First-principles data

With GGA-PBE, we obtain for rock-salt BaSe (Fm$\bar{3}$m) an average volume per atom of 36.8 Å³ per atom. Measurements on BaSe (Fm-3m) find a volume of 35.94 Å³/atom (diffraction).
With PET-MAD-S 1.6 (machine-learned potential), we obtain for ordered Cs$_{0.5}$Rb$_{0.5}$Br (R$\bar{3}$m) an average volume per atom of 45.2 Å³ per atom.